First-principles data

| Formula | Symmetry | System | measured | Method | Remark | Result |
|---|---|---|---|---|---|---|
| C3H5NTe2 | P-1, no. 2 | - | - | evGW@r2SCAN | - | calculated band gap 4.4 eV |
| IrNi5Co | I4mm, no. 107 | - | - | PET-OMat-S (machine-learned potential) | - | VRH shear modulus G 99.29 GPa; Young's modulus E in the Hill approximation 257.6 GPa; C11 361.6 GPa; C12 123.2 GPa; C13 172.0 GPa; C33 258.1 GPa |
| Zn4Hg3CdSe8 | P3m1, no. 156 | -1.6% biaxial strain in the (10-10) plane | - | DFT-PBEsol | - | atomic volume 25 Å³/atom |
| Pb3O4 | Pbam | +0.5% biaxial strain in the (001) plane | unstrained Pb3O4 (P42/mbc): volume 18.20 Å³/atom (293 K, diffraction) | r2SCAN+rVV10 | - | atomic volume 17 Å³/atom |
| In3P2Sb | I4/mmm | at 2 GPa | - | hybrid DFT (HSE06) | - | D(E) averaged from about 0.2 eV below to about 0.2 eV above E_F 0.382 states/eV per atom |
| InNa3Cl6 | R3, no. 146 | at 4 GPa | - | hybrid DFT (HSE06) | - | calculated band gap 5.4 eV |
| HgPdCs2Br6 | I4/mmm, no. 139 | -1% uniaxial strain along [100] | - | evGW0@PBEsol | - | calculated direct gap E_g,dir 2.567 eV |
| BiIrLaO6 | P-31c, no. 163 | - | - | DFT-PBEsol | - | E_f -1.7 eV per atom |
| W3CrB4 | Imm2 | - | - | MACE-MPA-0 (machine-learned potential) | - | VRH shear modulus G 201.6 GPa; Young's modulus E in the Hill approximation 505.1 GPa; Poisson's ratio (Hill) 0.253; longitudinal wave speed c_L in a polycrystal 6.725 km/s; polycrystalline transverse sound velocity 3.868 km/s; Debye temperature from elastic constants 594.3 K |
| BiLaKCsSe4 | P2/m, no. 10 | - | - | mBEEF | - | m_h* (harmonic average over directions) 0.840 m₀ |
| Cu2Rh7Sr3 | R-3m, no. 166 | at 2.5 GPa | - | hybrid DFT (HSE06) | - | D(E) averaged from about 0.4 eV below to about 0.4 eV above E_F 0.631 states/eV per atom |
| Ga2Li2Y | I4/mmm, no. 139 | - | - | DFT (r2SCAN) | - | density ρ 4.380 g/cm³; ⟨d_NN⟩ 2.603 angstrom; unit cell dimension a 4.418 angstrom; cell parameter along the c axis 9.410 angstrom; average nearest-neighbor distance at the 5-coordinate Li site 2.473 angstrom |
| In2RbCsBr4 | C2, no. 5 | C2 order with 67% unlike pairs | - | PET-MAD-S 1.6 (machine-learned potential) | - | E_f -1.5 eV per atom |
| InB3P3As | Cm | -1% biaxial strain in the (001) plane | - | PET-OMat-S (machine-learned potential) | - | strain energy 1.940 meV per atom; direction-averaged in-plane stress σ_ip (positive for tension) -2.048 GPa |
| Zr2FeZn3 | P63/mmc | - | - | optB86b-vdW | doubtful: it includes the strain energy of another functional's geometry | E_f -0.2 eV per atom |
| MoSrTeO6 | P312, no. 149 | on the lattice of SrMnTeO6 | - | DFT (r2SCAN) | - | calculated direct gap E_g,dir 0.950 eV |
| Pb5S2SeTe2 | I4mm, no. 107 | +1.6% biaxial strain in the (110) plane | - | DFT (r2SCAN) | - | unit cell dimension a 4.447 angstrom; cell parameter along the c axis 32.48 angstrom; density ρ 7.418 g/cm³; ⟨d_NN⟩ 2.934 angstrom; minimum distance from Se to its nearest neighbors 2.853 angstrom; longest Se bond length in the first coordination shell 3.178 angstrom |
| PbZrMg2O6 | R3, no. 146 | +2% biaxial strain in the (0001) plane | - | hybrid DFT (HSE06) | - | atomic volume 12 Å³/atom |
| ScY3O6 | R-3, no. 148 | at 16 GPa | - | DFT-PBEsol | - | atomic volume 13 Å³/atom |
| NiCoIr2Cr2 | Pm, no. 6 | - | - | DFT (r2SCAN) | - | unit cell dimension a 4.454 angstrom; b 4.130 angstrom; cell parameter along the c axis 4.479 angstrom; density ρ 14.06 g/cm³; ⟨d_NN⟩ 2.504 angstrom; conventional unit cell angle β 119.7 ° |
| PbCdSTe | R3m | +3% biaxial strain in the (0001) plane | - | hybrid DFT (HSE06) | - | out-of-plane strain normal to (0001) -3.047 % |
| MnNi | P4/mmm, no. 123 | - | - | DFT-PBEsol | - | net spin moment 0.0 Bohr magnetons per atom |
| GaRuMn2 | P4/mmm, no. 123 | at 4 GPa | GaRuMn2 (C1b, F-43m): saturation moment per atom 0.1 μB (cubic film) | TM | - | net spin moment 0.0 Bohr magnetons per atom |
| pyrite-type SnO2 | Pa-3, no. 205 | - | SnO2 (cassiterite, P42/mnm): density 7 g/cm³ (synthetic) | DFT (r2SCAN) | - | unit cell dimension a 5.109 angstrom; density ρ 7.506 g/cm³; ⟨d_NN⟩ 2.087 angstrom |